DFT results

manganese telluride (MnTe) (R-3m, no. 166) by vdW-DF-cx -> volume 23 Å³/atom; vs experiment: MnTe (P63/mmc): volume = 25.20 Å³/atom (diffraction)